First-principles data

IrPSe (No. 198)
functional: LDA
E_f: -0.72 eV atom⁻¹

Ir8PdPt (No. 83)
functional: MS-PBEl
density of states N(E) averaged over approximately EF ± 0.2 eV: 1.030 states/eV per atom

RbMoF6 (No. 148)
functional: HSE03
wavenumber of the lowest-lying optical phonon at the Brillouin zone centre (negative if imaginary): -186.8 1/cm

Co2NiIn3 (No. 12)
functional: PBEsol
wavenumber of the lowest-lying optical phonon at the Brillouin zone centre (negative if imaginary): 47.29 1/cm

Nb3C2 (No. 167)
functional: HSE06
remark: without LO-TO splitting
ω_max(Γ): 682 1/cm

In2GaAl2As5 (R3m), on the lattice of In2GaAl2P5
functional: r²SCAN+D3(BJ)-ATM
calculated direct band gap: 1.124 eV

FrCu3S2 (No. 164)
functional: PBEsol
C13: 14.49 GPa
C33: 21.50 GPa
C44: 14.93 GPa
polycrystalline Poisson's ratio ν (Hill average): 0.290
polycrystalline longitudinal sound velocity: 2.560 km/s
transverse elastic wave velocity in the polycrystal: 1.393 km/s

Zn2SnGePAs3 (No. 1)
functional: MACE-MPA-0 (machine-learned potential)
E_f: -0.18 eV atom⁻¹

brownmillerite Sr2In2O5 (Ima2), -1% uniaxial strain along [001]
functional: HSE06
calculated direct band gap: 2.290 eV

MoPt2 (No. 227)
functional: r²SCAN
volume per atom: 16.0 Å3/atom
observed: MoPt2 (Immm): volume 14.77 Å³/atom (diffraction)

Al3GaSe2S2 (No. 6)
functional: rVV10
E_f: -0.81 eV atom⁻¹

rhombohedral Al4C3 (R-3m), +1.12% shear strain between [1-100] and [0001]
functional: PBEsol
remark: without LO-TO splitting
ω_max(Γ): 858 1/cm
observed: Al4C3 (R-3m): highest zone-centre phonon 864 cm⁻¹ (the highest of six Raman-active modes, at room temperature, by Raman spectroscopy, on a powder)

Ga7P3As2Sb2 (No. 160)
functional: AK13
remark: doubtful: the gap is so narrow that the bands may be inverted
CBM effective mass: 0.13 m_e

TiGeO4 (No. 65)
functional: rSCAN
volume per atom: 9.9 Å3/atom

Sr2NF (No. 227)
functional: PBEsol
polycrystalline shear modulus in the Voigt-Reuss-Hill approximation: 37.99 GPa
Young's modulus (Voigt–Reuss–Hill average): 94.58 GPa
C11: 107.9 GPa
C12: 38.78 GPa
C44: 40.47 GPa
polycrystalline Poisson's ratio ν (Hill average): 0.245

Be2Si2Bi3Sb (C2)
functional: LDA
volume per atom: 25.3 Å3/atom

CoIr7 (No. 225)
functional: r²SCAN
wavenumber of the lowest-lying optical phonon at the Brillouin zone centre (negative if imaginary): 97.62 1/cm

tetragonal PbTiO3 (P4mm), -1% biaxial strain in the (110) plane
functional: HSE06
calculated direct band gap: 3.980 eV

PbGe7 (No. 115)
functional: HSE12
remark: without LO-TO splitting
ω_max(Γ): 288 1/cm

WMoS4 (No. 187)
functional: HSE06+D3(BJ)
calculated energy gap: 1.37 eV
observed: WMoS4 (alloy, P63/mmc): band gap 1.4 eV (photoluminescence at ambient conditions)

RbIrSe2 (No. 164)
functional: PBEsol
wavenumber of the lowest-lying optical phonon at the Brillouin zone centre (negative if imaginary): 66.57 1/cm

ZnCd3Al4As4O4 (No. 1)
functional: evGW@r²SCAN
calculated energy gap: 1.40 eV

Au5In (No. 189)
functional: r²SCAN
volume per atom: 18.0 Å3/atom

Cd5S4Se (No. 8), uniaxial strain ε = +1.5% along [010]
functional: HSE06
a: 13.90 Å
unit cell dimension b: 4.261 Å
length of lattice vector c: 10.25 Å
crystallographic density Dx: 4.865 g/cm3
nearest-neighbor distance averaged over all atoms: 2.560 Å
minimum first-shell distance around S: 2.548 Å